DFT results

compound, space group, case, functional, remark, result, expt.
B2NP, P-4m2, +2.4% biaxial strain in the (001) plane, HSE06@PBE, -, calculated minimum direct band gap 1.305 eV, -
ZnSnBi₂, #122, -, HSE06, without LO-TO splitting, highest-frequency Γ mode without LO–TO splitting 169 cm⁻¹, -
RbKLi2Se2, P4mm, -, r²SCAN, -, static dielectric constant 8.1, -
cubic Hf3N4, I-43d, -, r²SCAN, -, lattice parameter a 6.708 Å; crystal density 13.02 g/cc; average nearest-neighbor distance 2.194 Å, "a = 6.701 Å (Th3P4 type), density 13.06 g/cm³ (cubic (c-Hf3N4))"
rock-salt CaO, Fm-3m, +1.5% shear strain between [110] and [001], HSE06, -, calculated band gap 5.23 eV, unstrained CaO (Fm-3m): band gap 7.0 eV
RuRh₂Ga₃, #123, -, HISS, -, calculated band gap 0.00 eV, -
RbKCa₂As₂, #99, on the lattice of RbKCa2P2, r²SCAN, -, average nearest-neighbor distance 3.045 Å; As-site bond length averaged over the 4 nearest neighbours 2.921 Å, -
Cu₂SiS₃, #36, -2% uniaxial strain along [100], PBEsol, without LO-TO splitting, highest-frequency Γ mode without LO–TO splitting 550 cm⁻¹, -
Sr₄OSe₃, #123, -, PBEsol, -, "lowest ω_opt(Γ) (< 0 if imaginary) -137.6 cm⁻¹; relative permittivity ε_r (electronic contribution, averaged over directions) 5.194; long-wavelength index of refraction (isotropic average) 2.279; signed birefringence (n_ε − n_ω) -0.018", -
Sc₅Ni₃, #123, -, PBEsol, -, lowest ω_opt(Γ) (< 0 if imaginary) 59.88 cm⁻¹, -
Heusler FeCo₂Sn, #225, -, TM, -, net magnetic moment μ 1.47 μ_B/atom, "FeCo2Sn (Fm-3m): saturation moment per atom 1.295 μB (film, 5 K, magnetometry)"
ordered Ba₀.₈Ca₀.₂Te, #139, +2.4% biaxial strain in the (110) plane, PBE0, -, V/N 43.4 Å3/atom, -